| Formula | Space group | System | observed | Method | Remark | Result |
|---|---|---|---|---|---|---|
| orthorhombic Sc2Pt4AlGe | Amm2 | (010) surface, 8.8 Å thick layer | - | r²SCAN+SOC | - | density of electronic states g(E) within roughly 0.2 eV on either side of the Fermi level 0.393 states/eV per atom |
| SrRuCoO6 | P312 | neutral H interstitial, 27-atom cell | - | PBEsol+DMFT | - | largest local d moment surviving at long times in the paramagnet 1.406 μB; maximum equal-time d-shell moment 2.060 μB |
| VFePt2 | P4/mmm | neutral V vacancy, 32-atom cell, from the pure elements | - | SOGGA | doubtful: it includes the strain energy of another functional's geometry | defect formation energy 2.23 eV |
| BaGaAl | P4/nmm | neutral Ga vacancy, 24-atom cell, from the pure elements | - | r2SCAN meta-GGA | doubtful | defect formation energy 2.29 eV |
| rhombohedral Hf2ZrN2 | R3m | - | - | r2SCAN meta-GGA | - | theoretical bandgap energy 0.00 eV |
| rhombohedral IrCo2Al4 | R-3m | (0001) surface, 19.4 Å thick layer | - | r2SCAN meta-GGA | - | theoretical bandgap energy 0.00 eV |
| trigonal LaCu2InO4 | P-3m1 | neutral Cu-on-La antisite, 32-site supercell | - | HSEsol | - | theoretical largest energy gap near the Fermi level 1.194 eV; theoretical gap between the highest occupied and lowest unoccupied levels 1.194 eV; net magnetic moment of the simulation cell (spin only) 2 μB; largest on-site spin moment 0.873 μB |
| Mg2Cd4Se2S3Te | Cm | - | - | MS0 | doubtful: it includes the strain energy of another functional's geometry | E_form -0.85 eV atom⁻¹ |
| orthorhombic ordered In0.8Ga0.2P0.6As0.4 | Imm2 | - | - | GGA-PBEsol | - | GH 32.52 GPa; Young's modulus (Voigt–Reuss–Hill average) 83.45 GPa; Voigt-Reuss-Hill Poisson ratio ν_VRH 0.283; empirically predicted hardness HV 4.910 GPa; speed of sound (longitudinal, polycrystalline) 4.606 km/s; transverse acoustic velocity vT in polycrystalline form 2.533 km/s |
| Ba3Be3AsP2H3 | R3 | - | - | HSE06 hybrid DFT | - | ρ_calc 4.577 g/cm3; average nearest-neighbor distance ⟨dNN⟩ 1.928 Å; a-axis length 6.993 Å; lattice parameter c 14.88 Å; average distance from P to its 3 nearest neighbors 2.329 Å; average distance from As to its 3 nearest neighbors 2.436 Å |
| trigonal Ba5Co5O14 | P-3m1 | substitutional C on the O site (site 1 of 3), site fraction 1/14 | - | r²SCAN+rVV10 | - | ΔE_sub 6.12 eV |
| orthorhombic BeHgZnTe3 | Imm2 | - | - | sX-LDA | - | theoretical direct gap Eg,dir 1.421 eV |
| La2Mn2CGe2 | C2/m | (010) surface, 10.2 Å film | - | HSE06 hybrid DFT | - | theoretical bandgap energy 0.00 eV |
| orthorhombic copper germanium selenide | Cmc21 | (100) surface, 17.5 Å thick layer | bulk Cu2GeSe3 (Imm2): band gap 0.78 eV | GGA-PBEsol | - | theoretical bandgap energy 0.23 eV |
| orthorhombic MgNiO3 | Pnma | - | - | DFT-LDA | doubtful: it includes the strain energy of another functional's geometry | E_form -1.68 eV atom⁻¹ |
| hexagonal ScRuGa | P-62m | neutral Sc-on-Ru antisite, 27-atom supercell, elemental reference states | - | DFT-LDA | doubtful: it includes the strain energy of another functional's geometry | defect formation energy 0.30 eV |
| monoclinic ordered MoS0.5SeTe0.5 | Cm | 2D slab, layer count 1 | - | HSE06+D3 | doubtful | ionization potential (IP) 5.31 eV |
| monoclinic yttrium orthoniobate | - | substitutional Mn on the Nb site, site fraction 1/4 | - | r²SCAN+rVV10 | - | net magnetic moment of the simulation cell (spin only) 2 μB; largest on-site spin moment 1.607 μB |
| tetragonal MgHfZrAg | P4mm | (110) surface, 11.1 Å thick layer | - | DFT-LDA | doubtful: it includes the strain energy of another functional's geometry | surface energy σ 1.73 J m-2 |
| Cd7S6Se | R3m | As substituting for S (site 2 of 6), 1 in 18 | - | HSE06 hybrid DFT | doubtful: it includes the strain energy of another functional's geometry | ΔE_sub 2.69 eV |
| trigonal CsYMnBr6 | P312 | - | - | r2SCAN meta-GGA | doubtful | hole effective mass mh* harmonically averaged over directions 4.199 m₀ |
| cubic Mn2FeGe | F-43m | (110) surface, 8.0 Å thick layer | - | HSE06 hybrid DFT | doubtful | workfunction 4.27 eV |
| Al2PN | Cm | (010) surface, 10.4 Å film | - | r2SCAN meta-GGA | - | ionization potential (IP) 5.86 eV |
| hexagonal Y6RuGa2 | P-62m | (10-10) surface, 20.0 Å thick layer | - | HSE06 hybrid DFT | - | workfunction 2.96 eV |